Calculated properties

compound  symmetry  system  theory  remark  result  observed
RbAlSi  P-6m2  on the lattice of CsAlSi  optB88-vdW  without LO-TO splitting  highest zone-center phonon frequency 422 cm⁻¹  -
trigonal Be3Zn3S5Se  No. 156  +2% biaxial strain parallel to (0001)  r²SCAN  without LO-TO splitting  highest zone-center phonon frequency 625 cm⁻¹  -
15R-zinc monosulfide  -  uniaxial strain ε = +2.4% along [11-20]  GW (G₀W₀@r²SCAN)  -  calculated band gap 3.50 eV  unstrained ZnS (β, F-43m): band gap = 3.6 eV (0 K)
tetragonal MgAlGaSnAs4  No. 82  pressure: 4 GPa  HISS  -  calculated band gap 2.26 eV  -
tetragonal SrLu2S2H4  No. 139  -  GGA-PBEsol  -  bulk modulus 80 GPa  -
rhombohedral CdZn2In2O6  No. 160  pressure: 2.5 GPa  GGA-PBEsol  -  lowest optical phonon at the zone centre (negative if imaginary) 39.18 cm⁻¹  -
tetragonal LaSnO  No. 129  -  GGA-PBEsol  -  volume 22.7 Å³ per atom  -
cubic MgCd3O4  No. 215  -  HSE  -  formation energy -1.42 eV per atom  -
tetragonal InAlSb2  No. 115  -1% biaxial strain parallel to (001)  r²SCAN  -  energy relative to the unstrained cell 1.511 meV/atom; mean in-plane stress, positive in tension -0.777 GPa  -
TiZrCu2  P4mm  on the lattice of HfZrCu2  GGA-PBEsol  -  lowest optical phonon at the zone centre (negative if imaginary) 137.8 cm⁻¹  -
Ti3GaC2  P63/mmc  -  LAK  -  formation energy -0.89 eV per atom  -
rhombohedral BaAu2Sn  No. 166  -  GGA-PBEsol  without LO-TO splitting  highest zone-center phonon frequency 140 cm⁻¹  -
orthorhombic trisilver arsenide (Ag3As)  No. 59  -  GGA-PBEsol  -  density of states within about 0.2 eV of the Fermi level 0.254 states/eV per atom; shear modulus (Hill average) 23.17 GPa; Young's modulus (Hill average) 64.92 GPa; Poisson's ratio (Hill average) 0.401; longitudinal speed of sound in a polycrystal 3.804 km/s; transverse speed of sound in a polycrystal 1.547 km/s  -
orthorhombic Eu2CdBi2  No. 36  -  r²SCAN  -  longitudinal speed of sound in a polycrystal 2.569 km/s; transverse speed of sound in a polycrystal 1.489 km/s; elastic Debye temperature 152.6 K  -
tetragonal MoCo2Al3  No. 123  -  GGA-PBEsol  -  lowest optical phonon at the zone centre (negative if imaginary) 134.3 cm⁻¹  -
orthorhombic LuRhPtAu  No. 47  using the ScRhPtAu cell parameters  SCAN  -  density of states within about 0.2 eV of the Fermi level 0.700 states/eV per atom; mean Fermi velocity 3.659 10⁵ m/s  -
C15 NbCo2  -  +3% biaxial strain parallel to (001)  OFR2  -  density of states within about 0.2 eV of the Fermi level 1.625 states/eV per atom; energy relative to the unstrained cell 24.92 meV/atom; mean in-plane stress, positive in tension 10.98 GPa  -
Mg3BN3  P4/mmm  -  vdW-DF-cx  -  volume 10.7 Å³ per atom  Mg3BN3 (P63/mmc): volume = 12.46 Å³/atom (diffraction)
cubic Zn4SO3  No. 215  -  LDA (VWN)  doubtful: it includes the strain energy of another functional's geometry  energy of mixing from ZnS and ZnO in the F-43m structure 81.06 meV/atom  -
tetragonal TiCo4Cu3  No. 139  -  GGA-PBEsol  -  net magnetic moment 0.58 μB per atom  -
monoclinic Ta5Pt  No. 10  -  SG4  -  density of states within about 0.4 eV of the Fermi level 0.827 states/eV per atom  -
trigonal BaIrRhO6  No. 149  +1% axial strain along [0001] at fixed cross-section  r²SCAN  -  lowest optical phonon at the zone centre (negative if imaginary) 81.25 cm⁻¹  -
hcp metallic silver  -  shear strain of +2.25% between the [11-20] and [0001] directions  PET-OMAD-S (machine-learned potential)  without LO-TO splitting  highest zone-center phonon frequency 170 cm⁻¹  -
TaNbMoNi  F-43m  -  GGA-PBEsol  -  density of states within about 0.2 eV of the Fermi level 1.133 states/eV per atom; mean Fermi velocity 3.135 10⁵ m/s; shear modulus (Hill average) 67.07 GPa; Young's modulus (Hill average) 182.9 GPa; elastic constant C11 284.6 GPa; elastic constant C12 192.9 GPa  -